Measurements on MgS (Fm-3m) find a volume of 17.61 Å³/atom (diffraction). hexagonal magnesium monosulfide (P6_3mc, no. 186) was studied in DFT-LDA, where its volume equals 21.9 Å^3/atom.
Within GGA-PBE, orthorhombic Au-Cu-In-Sn compound Au2Cu2In3Sn (Pmm2, no. 25) (under biaxial strain of +0.5% in the (001) plane) is found to have a volume of 20.4 Å^3/atom.
Experiment gives unstrained TiO2 (P42/mnm) a volume of 10.39 Å³/atom (diffraction). Within r²SCAN, titanium(IV) oxide-II (-2% [010] uniaxial strain) is found to have a volume of 10.2 Å^3/atom.
Within GGA-PBE, gallium(III) antimonide is found to have a volume of 29.9 Å^3/atom.
Experimentally, MoTe2 (P63/mmc) at ambient pressure has a volume of 24.96 Å³/atom (diffraction). Within rev-vdW-DF2, hexagonal molybdenum(IV) telluride (pressure: 0.5 GPa) is found to have a volume of 25.0 Å^3/atom.
Experimentally, unstrained HfSiO4 (I41/amd) has a volume of 10.73 Å³/atom (diffraction). cubic hafnium(IV) silicate (F-43m, no. 216) (under biaxial strain of +2% in the (001) plane) was studied in GGA-PBE, where its volume equals 23.5 Å^3/atom.
Within GGA-PBEsol, rhombohedral Li-Ca-Zn-Cd compound Li2Ca4ZnCd (R-3m, no. 166) (under biaxial strain of +3% in the (0001) plane) is found to have a volume of 28.0 Å^3/atom.
When BiFeO3 (R3c) is measured, the volume is 12.40 Å³/atom (10 K, diffraction). rhombohedral BiFeO3 (R3c) was studied in PBE+U, where its volume equals 12.8 Å^3/atom.
Within RPBE, L10 PtPd (P4/mmm, no. 123) is found to have a volume of 15.7 Å^3/atom.
Within SevenNet-0 (machine-learned potential), cubic zinc tin lead oxide (Zn6SnPbO2) (Fm-3m, no. 225) is found to have a volume of 16.7 Å^3/atom.
Within GGA-PBEsol, TiVSi4 (F222) (at 1.5 GPa) is found to have a volume of 13.0 Å^3/atom.
InGaB2N4 (R3m) was studied in PET-OMAD-S (machine-learned potential), where its volume equals 9.4 Å^3/atom.